Compound  Space group  Theory  Atomic volume [Å³ per atom]  observed
InTeBr  P21/c  optB86b-vdW  34.7  volume = 34.31 Å³/atom (diffraction)
CdReCO6  P-1  r²SCAN  16.2  -
TiNb₂Re  Fm3̄m, #225  r²SCAN  16.6  -
KZnScTe₃  Cmcm, #63  r²SCAN  31.4  -